Calculated properties

C16 Al$_{2}$Cu, -2.4% isotropic strain within the (100) plane by DFT (r2SCAN) -> V/N 14.0 Å³ per atom; vs measured: unstrained Al2Cu (I4/mcm): volume = 14.96 Å³/atom (diffraction)
Sr$_{4}$SbAsBr$_{2}$ in P2$_{1}$/m, #11 by PET-OMat-S (machine-learned potential) -> formation enthalpy -1.57 eV/atom
ZrSnSe4 in P2/m by r²SCAN+rVV10 -> density of states N(E) averaged over approximately E$_{F}$ ± 0.2 eV 0.169 states/eV per atom
Hf4TlGaN2 in P-6m2 by PET-OMat-S (machine-learned potential) -> G$_{VRH}$ 78.25 GPa, Young's modulus E in the Hill approximation 198.8 GPa, c$_{11}$ 246.4 GPa, c$_{12}$ 78.83 GPa, c$_{13}$ 108.8 GPa, c$_{33}$ 214.2 GPa
Ni$_{3}$In$_{2}$Bi in P6/mmm, #191, +2.25% isotropic strain within the (0001) plane by DFT-LDA -> density of states N(E) averaged over approximately E$_{F}$ ± 0.2 eV 0.686 states/eV per atom, energy relative to the unstrained structure 11.69 meV atom⁻¹, avg. in-plane stress (+ = tension) 4.753 GPa
LaNi in P63/mmc by r²SCAN+rVV10 -> calculated energy gap 0.00 eV; vs measured: LaNi (Cmcm): band gap = 0 eV (a metal, no gap)
TiV2TaSi4 in Pmm2 by PET-OMAD-S (machine-learned potential) (remark: doubtful: it relaxed to a cell whose proportions differ from the given one's by over 8%) -> bulk modulus B$_{0}$ 167 GPa
Li$_{2}$MnCl$_{4}$ in I$\bar{4}$, #82 by evGW0@r²SCAN -> calculated energy gap 7.18 eV
Co$_{2}$PdSe$_{4}$ in P1, #1, Cm atomic arrangement by DFT (PBEsol) -> calculated energy gap 0.00 eV
GeO2 in C2/m, +1% uniaxial strain along [001] by hybrid DFT (HSE06) -> V/N 21.9 Å³ per atom; vs measured: unstrained GeO2 (P42/mnm): volume = 9.23 Å³/atom (diffraction)
Ag$_{4}$Ge in P4/nbm, #125 by hybrid DFT (HSE06) -> calculated energy gap 0.00 eV; vs measured: Ag4Ge (phase not stated): band gap = 0 eV (a metal, no gap)
Fe5Co2Ni5 in C2/m by HSEsol -> calculated energy gap 0.00 eV